InGa3P2Sb2 (space group P-4m2) (-3% biaxial strain in the (001) plane, other dimensions held) was studied in r2SCANh, where its theoretical direct band gap equals 1.031 eV.
YAuInGa4 (space group P4/mmm) was studied in DFT (LDA), where its density of states within about 0.2 eV of the Fermi energy equals 0.421 states/eV per atom.
Within DFT-PBEsol, Co2 Fe1 Ni1 Zr8 (space group P422) (remark: without LO-TO splitting) is found to have an ω_max(Γ) of 242 1/cm.
Within hybrid DFT (HSE06), Sb1 Ta1 Ti1 (space group I4/mmm) ([001], [110] shear strain component = +5.4%) (remark: without LO-TO splitting) is found to have an ω_max(Γ) of 253 1/cm.
Nb1 V2 W5 (space group I4/mmm) was studied in hybrid DFT (HSE06), where its theoretical VBM–CBM gap equals 0.00 eV.
La2YLuO6 (space group P-6m2) was studied in r2SCAN+D3(BJ), where its direction-averaged hole mass m_h (harmonic mean) equals 1.700 m_0, its ω_max(Γ) of the simulation cell equals 630.5 1/cm and its mixing energy relative to LaYO₃ and LaLuO₃ in the P6̄m2 structure equals 1.999 meV per atom.
Co1 Ni2 Pd1 (space group R3m) was studied in PET-OMat-S (machine-learned potential), where its bulk modulus B_0 equals 188 GPa.
As1 B2 N1 (space group P4̄m2) (pressurized to 8 GPa) was studied in hybrid DFT (HSE06), where its theoretical direct band gap equals 0.861 eV.
Within DFT-PBEsol, Nb1 Ru2 V3 (space group P4/mmm) is found to have an electron-phonon resistivity at 300 K of 44.6 micro-ohm cm.
Bi1 La1 Li2 Te4 (space group P2/m) was studied in DFT (r2SCAN), where its theoretical VBM–CBM gap equals 1.44 eV.
Within hybrid DFT (HSE06), Br6 Ca1 In2 Pb1 (space group R3) (under uniaxial strain of -1.5% in the [0001] direction) is found to have a theoretical VBM–CBM gap of 3.75 eV.
Within PET-OMat-S (machine-learned potential), Al2In2PAsSb2 (space group Fmm2) is found to have a mean atomic volume of 28.8 Å³/atom.
CdAu2Ag6Zn3 (space group C2/m) was studied in DFT-PBEsol, where its theoretical VBM–CBM gap equals 0.00 eV.
SrYAuSTe2 (space group Cmcm) was studied in hybrid DFT (HSE06), where its theoretical direct band gap equals 1.503 eV.
As4SOSe4 (space group Cm) was studied in B3PW91, where its theoretical VBM–CBM gap equals 1.70 eV.
Cd4 Mg2 S3 Se3 (space group P3m1) (biaxially strained by +2% in the (0001) plane) was studied in DFT-PBEsol, where its mean atomic volume equals 26.2 Å³/atom.
Experimentally, unstrained B1 N1 (F-43m) has a volume of 5.91 Å³/atom (diffraction). B1 N1 (space group Fmm2) (biaxially strained by -1% in the (010) plane) was studied in r2SCAN+rVV10, where its mean atomic volume equals 8.7 Å³/atom.
Within optB88-vdW, Mo1 Re1 S3 Te1 (space group P3m1) (pressurized to 6 GPa) (remark: without LO-TO splitting) is found to have an ω_max(Γ) of 449 1/cm.
Within r2SCAN+SOC, C4 Ta3 Ti1 (space group Pmmm) is found to have a mean atomic volume of 10.9 Å³/atom.
Experimentally, Sc2 Se3 (Fddd) has a band gap of 2.13 eV. Sc2 Se3 (space group P2₁/m) was studied in hybrid DFT (HSE06), where its theoretical VBM–CBM gap equals 1.67 eV.
Sr3CaAu (space group Pm-3m) was studied in DFT-PBEsol, where its intraband plasma frequency ω_p (isotropic average) equals 2.901 eV, its direction-averaged resistivity scaling figure of merit (ρ_0λ) equals 30.80 10⁻¹⁶ Ω m², its Hill-averaged Poisson ratio equals 0.276, its v_L (polycrystal) equals 3.122 km/s, its v_t (polycrystal) equals 1.736 km/s and its Debye temperature Θ_D from the average sound velocity equals 162.8 K.
Be1 Te2 Zn1 (space group I4̄2d) was studied in SCAN (remark: doubtful: it includes the strain energy of another functional's geometry), where its enthalpy of formation equals -0.46 eV per atom.
O6 Sr2 Ti1 Zr1 (space group C2/m) (biaxially strained by +1.6% in the (001) plane) was studied in r2SCAN+D3(BJ)-ATM, where its mean atomic volume equals 13.1 Å³/atom.
Within TM, Ca2 La1 N2 (space group R3̄m) (remark: doubtful: it includes the strain energy of another functional's geometry) is found to have an enthalpy of formation of -1.01 eV per atom.
As1 Ga2 In1 P2 (space group I4̄m2) (biaxially strained by +1.2% in the (001) plane) was studied in optB88-vdW, where its theoretical VBM–CBM gap equals 0.36 eV.
Within DFT-PBEsol, Al2 K1 Nb1 O6 (space group R3) is found to have a minimum optical phonon frequency ω_min at the Γ point (imaginary modes negative) of 174.7 1/cm, a mean electronic dielectric constant ε_∞ of 4.240, a long-wavelength refractive index n_∞ averaged over polarisation directions of 2.059 and an optical anisotropy Δn (n_e − n_o) of -0.099.
Within DFT (r2SCAN), Ta2 V2 W1 (space group R3̄m) (with the lattice vectors of V₂WMo₂) is found to have an electron-phonon resistivity at 300 K of 16.5 micro-ohm cm.
Ga4 S3 Se1 Te2 (space group Cm) was studied in DFT-PBEsol, where its mean atomic volume equals 25.9 Å³/atom.
Within DFT (LDA), Ba1 Ge1 N2 (space group P4/nmm) is found to have a density of states within about 0.2 eV of the Fermi energy of 0.302 states/eV per atom.
Nb1 S4 W1 (space group Amm2) was studied in MACE-MPA-0 (machine-learned potential) (remark: doubtful: it includes the strain energy of another functional's geometry), where its enthalpy of formation equals -0.89 eV per atom.
Within DFT-PBEsol, MgNiP (space group P-6m2) is found to have a direction-averaged resistivity scaling figure of merit (ρ_0λ) of 9.714 10⁻¹⁶ Ω m², an in-plane ρ_0 × λ (⊥ c) of 8.812 10⁻¹⁶ Ω m², an out-of-plane (c-axis) ρλ product of 12.21 10⁻¹⁶ Ω m², a Hill-averaged Poisson ratio of 0.306, a v_L (polycrystal) of 6.254 km/s and a v_t (polycrystal) of 3.305 km/s.
Within DFT (r2SCAN), Hf2 Mg1 N1 (space group Cmcm) is found to have an enthalpy of formation of -0.91 eV per atom.